crystal	space group	case	method	remark	result	measured
hexagonal SbNbS4	P-6m2	-	PBE+rVV10L	-	near-Fermi-level density of states (DOS, window half-width ≈ 0.4 eV) 0.557 states/eV per atom	-
GeSc2Se2Te2	R3m	-	rVV10	-	near-Fermi-level density of states (DOS, window half-width ≈ 0.4 eV) 0.233 states/eV per atom	-
monoclinic HfZrTiN3	C2	-	r2SCAN	-	near-Fermi-level density of states (DOS, window half-width ≈ 0.4 eV) 0.392 states/eV per atom	-
CsCl-type AgZn	-	-	LDA	-	near-Fermi-level density of states (DOS, window half-width ≈ 0.4 eV) 0.237 states/eV per atom	-
MnCuIn4	I422	-	MS2	not the ground state	near-Fermi-level density of states (DOS, window half-width ≈ 0.4 eV) 0.566 states/eV per atom; spin polarization near the Fermi level -28.08 %; maximum spin magnetic moment on a single atom 3.238 μ_B	-
monoclinic Hf2TiIrSi4	Pm	Zr atom occupying a Hf lattice site (site 1 of 2), 12.5% Zr	r2SCAN+rVV10	-	near-Fermi-level density of states (DOS, window half-width ≈ 0.4 eV) 0.432 states/eV per atom	-
monoclinic Sn4GeCSi10	Pm	-	PBEsol	-	near-Fermi-level density of states (DOS, window half-width ≈ 0.4 eV) 0.090 states/eV per atom	-
tetragonal CoNiSi4	P4/mmm	Pt atom occupying a Ni lattice site, 1 in 4	LDA	-	near-Fermi-level density of states (DOS, window half-width ≈ 0.4 eV) 0.201 states/eV per atom	-
orthorhombic ordered CuSe0.5Te0.5	Pmm2	In atom occupying a Cu lattice site (8-fold site), 1 in 16	PBE+D3(BJ)	-	near-Fermi-level density of states (DOS, window half-width ≈ 0.4 eV) 0.378 states/eV per atom	-
tetragonal BaCuGaP2	I-4m2	-	PBE	doubtful	near-Fermi-level density of states (DOS, window half-width ≈ 0.4 eV) 0.128 states/eV per atom	-
monoclinic TaTiW2	P2/m	Bi atom occupying a W lattice site, 12.5% Bi	r2SCAN	-	near-Fermi-level density of states (DOS, window half-width ≈ 0.4 eV) 0.850 states/eV per atom	-
L12 Pd3Au	-	-	PBEsol	doubtful	near-Fermi-level density of states (DOS, window half-width ≈ 0.4 eV) 1.155 states/eV per atom	-
rhombohedral sodium	R-3m	-	WC	-	near-Fermi-level density of states (DOS, window half-width ≈ 0.4 eV) 0.449 states/eV per atom; intraband plasma frequency ωp (isotropic average) 6.195 eV; ωp (basal plane) 6.195 eV; Drude plasma energy ħω_p along the c axis 6.195 eV; bulk resistivity × MFP, directional mean 13.99 10⁻¹⁶ Ω m²; basal-plane resistivity scaling figure of merit (ρ0λ) 13.99 10⁻¹⁶ Ω m²	Na (Im-3m): plasma energy 5.91 eV (from optical plasma edge, core polarisation neglected), plasma energy 5.7 eV (by fitting optical data); Na (bcc, Im-3m): plasma energy 5.71 eV (optical)
rhombohedral Hg2AsI	R3m	-	PBE+SOC	-	near-Fermi-level density of states (DOS, window half-width ≈ 0.4 eV) 0.102 states/eV per atom	-
tetragonal Ba2RuNbO6	P4/mmm	-	WC	-	near-Fermi-level density of states (DOS, window half-width ≈ 0.4 eV) 0.324 states/eV per atom; spin polarization near the Fermi level -18.04 %; maximum spin magnetic moment on a single atom 0.684 μ_B	-
monoclinic ordered W0.75Mo0.25Te2	Pm	-	LDA	-	near-Fermi-level density of states (DOS, window half-width ≈ 0.4 eV) 0.317 states/eV per atom	-
trigonal ordered Sn0.125Ge0.625Si0.25	P3m1	As atom occupying a Si lattice site (site 2 of 2), 1 in 8	optB86b-vdW	-	near-Fermi-level density of states (DOS, window half-width ≈ 0.4 eV) 0.146 states/eV per atom	-
SnGe7	Amm2	neutral Sn-on-Ge antisite (site 5 of 5), 32-atom cell	PBE	-	near-Fermi-level density of states (DOS, window half-width ≈ 0.4 eV) 0.074 states/eV per atom	-
rhombohedral Zr2VZn3	R-3m	-	PBE	-	near-Fermi-level density of states (DOS, window half-width ≈ 0.4 eV) 0.958 states/eV per atom; spin polarization near the Fermi level -8.17 %; maximum spin magnetic moment on a single atom 1.295 μ_B; ΔE_mix vs. Fd-3m ZrV2 and Fd-3m ZrZn2 33.22 meV atom⁻¹	-
trigonal Hf3SnSe8	P-3m1	-	LDA	-	near-Fermi-level density of states (DOS, window half-width ≈ 0.4 eV) 0.198 states/eV per atom	-
MoVS4	P-6m2	Fe substituting for V, 1 in 4	LDA	-	near-Fermi-level density of states (DOS, window half-width ≈ 0.4 eV) 0.160 states/eV per atom; total spin moment per cell 0.000 μ_B; maximum spin magnetic moment on a single atom 0.000 μ_B	-
trigonal Pt3Se4Te2	P3m1	-	PBE+D3(BJ)	-	near-Fermi-level density of states (DOS, window half-width ≈ 0.4 eV) 0.317 states/eV per atom	-
tetragonal Zr2N	P42/mnm	Sn atom occupying a Zr lattice site, 1 in 16	PBE	-	near-Fermi-level density of states (DOS, window half-width ≈ 0.4 eV) 0.524 states/eV per atom	-
tetragonal TaNb3CN3	P4mm	W atom occupying a Ta lattice site, 1 in 4	LDA	-	near-Fermi-level density of states (DOS, window half-width ≈ 0.4 eV) 0.410 states/eV per atom	-